Compound & Symmetry & System & expt. & Functional & Remark & Result \\
\hline
GaBP2 & P-4m2 & - & - & PBEsol+D3 & - & electron band mass 0.25 m0 \\
MnZnCl2 & C2/m & - & - & r²SCAN & - & harmonic mean of the directional hole effective masses 0.563 m0; maximum zone-centre phonon frequency ω_max of the modelled cell 265.8 cm⁻¹; maximum local spin moment 4.547 μB \\
MgZnCd2Te4 & Cm & -1.5% biaxial strain in the (010) plane & - & r²SCAN & without LO-TO splitting & highest optical phonon frequency at Γ 264 cm⁻¹ \\
CsLiZnSe2 & I-4m2 & - & - & r²SCAN+D3(BJ) & - & electron band mass 0.23 m0 \\
Ca3AuAl3Si2 & P-62m & on the lattice of Ca3NiAl3Si2 & - & SCAN & - & DOS near E_F (about ±0.2 eV) 0.192 states/eV per atom \\
HfSi2 & P6_222 & on the lattice of VSi2 & - & HSE06 & - & DOS near E_F (about ±0.2 eV) 0.247 states/eV per atom \\
In4AlAs4Sb & R3m & +0.75% shear strain between [1-100] and [11-20] & - & PET-MAD-S 1.6+D3(BJ) (machine-learned potential) & without LO-TO splitting & highest optical phonon frequency at Γ 360 cm⁻¹ \\
HfZrO4 & Pmn2_1 & +3% uniaxial strain along [100], other dimensions held & - & PBEsol & - & theoretical band gap E_g 3.29 eV \\
SbAs3O2S4 & Cm & - & - & rVV10 & - & ΔH_f -0.52 eV/atom \\
Ba2Zn2GePb & Amm2 & - & - & SevenNet-l3i5 (machine-learned potential) & - & maximum zone-centre phonon frequency ω_max of the modelled cell 166.4 cm⁻¹ \\
L10 PtMn & - & +1.6% uniaxial strain along [001], other dimensions held & unstrained PtMn (P4/mmm): ordered moment 4.3 μB (powder, for Mn, 295 K, neutron diffraction) & LDA (VWN) & doubtful: the run may have ended in a false, metastable or unconverged electronic or spin state & DOS near E_F (about ±0.4 eV) 0.622 states/eV per atom; maximum local spin moment 3.593 μB \\
Sc2InAlN4 & P4mm & +1.5% biaxial strain in the (001) plane & - & TPSSh & - & theoretical band gap E_g 1.05 eV \\